DFT results

PBE+D3+SOC predicts that α-cesium tin triiodide (+1.2% [111] uniaxial strain) (remark: doubtful: the gap is so narrow that the bands may be crossed or inverted) has a computed band-gap energy of 0.04 eV.
GGA-PBE predicts that Pb2HfTiO6 in Pmm2 (+1% [010] uniaxial strain) has a computed band-gap energy of 2.27 eV.
DFT-LDA predicts that 2H-WSSe in P63mc (+3% shear strain between [1-100] and [11-20]) has a computed band-gap energy of 0.73 eV. In the lab, WSSe (P3m1) shows an optical gap of 1.9 eV (film, 1 layer, 0 K, photoluminescence).
DFT-LDA predicts that a sheet of GeCrTe3 (+1.2% biaxial strain in its plane) has a computed band-gap energy of 0.42 eV.
PBE+D3 predicts that Bi2Sr2MgCu2O8 in I4/mmm (P = 6 GPa) has a computed band-gap energy of 0.00 eV.
HSE06@PBE predicts that WSeTe in P3m1 has a computed band-gap energy of 0.74 eV.
PBE0 gives CdHgZn2Se4 in P3m1 ((0001) plane strained biaxially by +1%) a computed band-gap energy of 1.55 eV.
DFT-LDA predicts that HfZrTi2Si8 in Cm ((001) plane strained biaxially by +2.4%) has a computed band-gap energy of 0.00 eV.
HSE predicts that zirconium(IV) sulfide in P4_2/nmc has a computed band-gap energy of 1.62 eV. As measured, ZrS2 (P-3m1) has a band gap of 1.82 eV.
revPBE predicts that 2H-copper(I) gallium oxide in P6_3/mmc has a computed band-gap energy of 1.02 eV. As measured, CuGaO2 (phase not stated) has an optical gap of 3.6 eV (direct absorption edge, at F and L points).
BLYP predicts that CdMnTe2 in R3m (remark: not the ground state) has a computed band-gap energy of 0.28 eV. When CdMnTe2 (alloy, F-43m) is measured, the band gap is 2.2 eV (293 K, optical absorption edge).
optB88-vdW gives V3B4 in Immm (+0.8% biaxial strain in the (001) plane) a computed band-gap energy of 0.00 eV.
DFT-LDA predicts that AsScSeTe2 in R3m has a computed band-gap energy of 0.20 eV.
HSE06@PBE predicts that PbFCl-type lanthanum oxide iodide in P4/nmm has a computed band-gap energy of 5.38 eV. When it is measured, the optical gap is 4.82 eV (powder, diffuse reflectance edge).
GGA-PBEsol predicts that CoPd3Ni2Si3 in I-4m2 (at 3 GPa) has a computed band-gap energy of 0.00 eV.
GW (G₀W₀@PBE) gives cubic perovskite barium titanium oxide ((110) plane strained biaxially by -3%) a computed band-gap energy of 2.98 eV. In experiments on unstrained BaTiO3 (Pm-3m), the band gap is 3.41 eV (thermal gap from high-temperature equilibrium conductivity (above 600 C), conductivity minimum vs PO2).
PBEsol0 gives InGaP2 in Pmn2_1 a computed band-gap energy of 2.41 eV. Experiment gives In0.5Ga0.5P (alloy) a band gap of 1.99 eV (13 K, direct).
GGA-PBE predicts that silver(I) chloride in F-43m (+1% [110] uniaxial strain) has a computed band-gap energy of 1.28 eV. In experiments on unstrained AgCl (phase not stated), the band gap is 3.2 eV (50 K).
HSE06@PBE predicts that monoclinic indium orthoniobate (applied [001]–[010] shear of +1.8%) has a computed band-gap energy of 4.93 eV.
HSE06@PBE predicts that a free-standing 2D crystal of Sn2S3Se has a computed band-gap energy of 1.87 eV.
GGA-PBE predicts that Al3PAs2 in P3m1 has a computed band-gap energy of 1.47 eV.
PBE+D3(BJ) gives SnGe3 in R3m (-1% biaxial strain in the (11-20) plane) a computed band-gap energy of 0.00 eV.
GW (G₀W₀@PBE) gives Al4As3Sb in R3m a computed band-gap energy of 1.42 eV.
HSE06@PBE predicts that Sr2SeCl2 in Ibam has a computed band-gap energy of 3.73 eV.
DFT-LDA gives La2O3 in P-3m1 (-2.4% biaxial strain in the (10-10) plane) a computed band-gap energy of 3.54 eV. When unstrained La2O3 (P-3m1) is measured, the band gap is 5.4 eV (single crystal, optical absorption edge).
HSE06@PBE predicts that Ag2GaAlO4 in C2/m (P = 10 GPa) has a computed band-gap energy of 1.92 eV.
GGA-PBE predicts that Sc2GaN3 in P-3m1 ((0001) plane strained biaxially by +1%, remaining dimensions unchanged) has a computed band-gap energy of 0.80 eV.
r²SCAN predicts that a free-standing 2D crystal of Bi2Se2Te (under an in-plane biaxial strain of +2%) has a computed band-gap energy of 1.28 eV.
HSE06@PBE gives In2GaAlO6 in P-6m2 (+0.8% [0001] uniaxial strain) a computed band-gap energy of 3.42 eV.
GGA-PBE predicts that Tl3InGa2C3 in P-62m has a computed band-gap energy of 0.00 eV.
LAK gives wurtzite lithium fluoride (P = 6 GPa) a computed band-gap energy of 8.79 eV. Experiment gives LiF (NaCl structure, Fm-3m) at ambient pressure a band gap of 13.6 eV.
HSE06@PBE predicts that AlGa3N4 in Cm (Cm ordering, 42% unlike pairs) has a computed band-gap energy of 3.74 eV. Measurements on AlGa3N4 (alloy, P63mc) find a band gap of 3.95 eV (film, 106 nm, 300 K, spectroscopic ellipsometry).